How well do first-principles methods describe Ho7Co4InGe12 (P4/m)?

Lattice constant a
- lab: 10.357 Å (293 K, diffraction)
- calculated, PBE: 10.35 Å

Lattice constant c
- lab: 4.154 Å (293 K, diffraction)
- calculated, PBE: 4.192 Å

Volume
- lab: 18.57 Å³/atom (293 K, diffraction)
- calculated, r2SCAN: 18.3 Å³/atom
- calculated, PBE: 18.72 Å³/atom